Formula, Symmetry, experiment, Theory, Remark, Result
orthorhombic Sn5K3Cl3F10, Cmcm, -, r2SCAN+rVV10, -, effective mass of electrons in the layer plane 0.72 m_0; m*_DOS (electrons) 1.2 m_0; Nc at 300 K 3.4e+19 cm⁻³; energy difference between the first and second conduction bands 0.10 eV; mh 3.5 m_0; hole effective mass parallel to the layers 2.4 m_0
monoclinic CuHo2B4O10, P21/c, -, r2SCAN, 4f levels left out, calculated direct band gap 1.41 eV
orthorhombic MoNbB2, Amm2, -, r2SCAN, -, E_form -0.69 eV/atom
tetragonal Ga2Ta2Zr, P4/mbm, -, r2SCAN, -, magnitude of CQ(Ta) 666 MHz; highest Ta NQR frequency 143 MHz; electric field gradient (EFG) Vzz at gallium nuclei -2.43 ×10²¹ V/m²; asymmetry parameter of the electric field gradient at Ga 0.18; magnitude of CQ(Ga) 10.0 MHz; highest Ga NQR frequency 5.05 MHz
orthorhombic Ni2Fe, Pnma, "Ni2Fe (alloy, Fm-3m): saturation moment per atom = 1.444 μB (2 K, SQUID)", r2SCAN, -, magnetic moment 1.50 Bohr magnetons per atom
tetragonal TcKF8, P4/nmm, -, r2SCAN shifted to the HSE06 gap, -, calculated blueshift of the absorption onset from the bandgap 0.39 eV; energy at which direct absorption first reaches 10 per micrometre 3.55 eV; direct absorption coefficient at 589 nm 0.00 per μm; ideal PCE at 0.5 μm absorber thickness (direct transitions only) 5.8 %
cubic Ga2Ta3N, P4132, -, r2SCAN, -, imaginary part of the interband dielectric function at 0.5 eV 102; imaginary part of the interband dielectric function at 0.75 eV 64; imaginary part of the interband dielectric function at 1 eV 51; imaginary part of the interband dielectric function at 1.25 eV 28; imaginary part of the interband dielectric function at 1.5 eV 24; imaginary part of the interband dielectric function at 2 eV 23
Zr4GeTe5, C2/m, -, r2SCAN+rVV10, -, electric field gradient (EFG) Vzz at germanium nuclei -0.93 ×10²¹ V/m²; asymmetry parameter of the electric field gradient at Ge 0.53; magnitude of CQ(Ge) 4.41 MHz; highest Ge NQR frequency 0.718 MHz
orthorhombic Zn2Cu10Y, Fmmm, -, r2SCAN, -, imaginary part of the interband dielectric function at 3 eV 10; imaginary part of the interband dielectric function at 5 eV 5.0
cubic WTeS, F-43m, -, r2SCAN, -, magnitude of CQ(S) 6.83 MHz; highest S NQR frequency 3.41 MHz
tetragonal PtNiLaSb2, P4/nmm, -, r2SCAN, -, mean atomic volume 21.4 Å3/atom
tetragonal Zn3Pd12Ta, P4/mmm, -, r2SCAN, -, average interband ε₂ between 800 and 2500 nm 46
SrCa2MnBr8, P2/m, -, HSE06, -, largest sphere-integrated Mn moment magnitude 4.58 μ_B
tetragonal CuPtFe2, P4/mmm, -, r2SCAN, -, average partial charge on iron by Bader partitioning 0.52 e; average partial charge on platinum by Bader partitioning -1.07 e; average partial charge on copper by Bader partitioning 0.03 e
Mn5Ge3B, P63/mcm, -, r2SCAN, -, Bader volume averaged over Mn sites 10.7 Å³; Bader volume averaged over Ge sites 16.2 Å³; Bader volume averaged over B sites 9.5 Å³
Ca3PtSi3, C2/m, -, r2SCAN, -, average interband ε₂ between 800 and 2500 nm 15
monoclinic ordered Sr0.5Ca0.5O2, C2/m, -, r2SCAN shifted to the HSE06 gap, -, principal index of refraction at λ = 589 nm with vibration direction 36° from c 1.68; index of refraction for b-polarized light (589 nm) 1.69; refractive index n at 34° from [100] (λ = 589 nm) 1.87
orthorhombic BiSr2SbSe5, Cmc21, -, r2SCAN+rVV10, -, magnitude of CQ(Sb) 99.6 MHz; highest Sb NQR frequency 29.8 MHz
tetragonal La5Si2As, I4/mcm, -, r2SCAN, -, fractional change in magnetic moment per fractional change in volume 1.47; B 52.3 GPa
orthorhombic ZnRh6Fe5, Immm, -, r2SCAN, -, (ρλ)_max (worst transport axis) 18.5 ×10⁻¹⁶ Ω m²; transport spin polarisation 75 %
orthorhombic ordered Mg0.25Zn0.75O, Pmn21, -, r2SCAN, -, Bader volume averaged over Mg sites 5.0 Å³; Bader volume averaged over Zn sites 10.6 Å³; Bader volume averaged over O sites 14.4 Å³
monoclinic Pb2RbP5O15, Pc, -, r2SCAN shifted to the HSE06 gap + SOC, -, "refractive index at 589 nm for light polarized along a 1.73; index of refraction for b-polarized light (589 nm) 1.75; RI (λ = 589 nm, ⊥ ab plane) 1.75"
KLiMgO2, C2/m, -, HSE06, -, calculated direct band gap 5.20 eV; calculated band gap with SOC 5.13 eV
monoclinic Sn2Fe2Y2C, C2/m, -, r2SCAN, -, N(EF) including spin-orbit coupling 0.33 per eV per atom
tetragonal InZnSc6, P4/mmm, -, r2SCAN, -, zinc site moment -0.05 μ_B; indium site moment -0.06 μ_B
rhombohedral CaSiF6, R-3, -, r2SCAN, -, "m*h,∥c 35 m_0"
cubic ZnAgCuRh, F-43m, -, r2SCAN, -, σ_abs/V for a small spherical nanoparticle in water at λ = 400–700 nm 19 μm²/μm³; σ_abs/V for a small spherical nanoparticle in water at λ = 700–1350 nm 6.1 μm²/μm³
monoclinic PuRb5O6, C2/m, -, r2SCAN, -, 44 component of the elastic stiffness tensor in Voigt notation 9.1 GPa; 55 component of the elastic stiffness tensor in Voigt notation 24.3 GPa; 66 component of the elastic stiffness tensor in Voigt notation 17.3 GPa; 15 component of the elastic stiffness tensor in Voigt notation 8.8 GPa; 25 component of the elastic stiffness tensor in Voigt notation -2.4 GPa; 35 component of the elastic stiffness tensor in Voigt notation 2.9 GPa
monoclinic In9Ba19N9, C2/m, -, r2SCAN+rVV10, -, DOS at the Fermi level 0.31 per eV per atom
monoclinic AgCu3, P21/m, -, r2SCAN, -, shear modulus μ 28.5 GPa; modulus of elasticity 80.1 GPa; Poisson coefficient 0.40; crystallographic density Dx 9.56 g/cm3; B 138 GPa; universal elastic anisotropy index 18
rhombohedral TcAg2I6, R-3, -, r2SCAN+rVV10, -, electric field gradient (EFG) Vzz at silver nuclei 1.08 ×10²¹ V/m²; asymmetry parameter of the electric field gradient at Ag 0.06; electric field gradient (EFG) Vzz at technetium nuclei 0.30 ×10²¹ V/m²; asymmetry parameter of the electric field gradient at Tc 0.26; magnitude of CQ(Tc) 0.929 MHz; highest Tc NQR frequency 0.154 MHz
monoclinic UCe2Rb3S6, C2/m, -, r2SCAN+rVV10, -, magnetic moment 0.00 Bohr magnetons per atom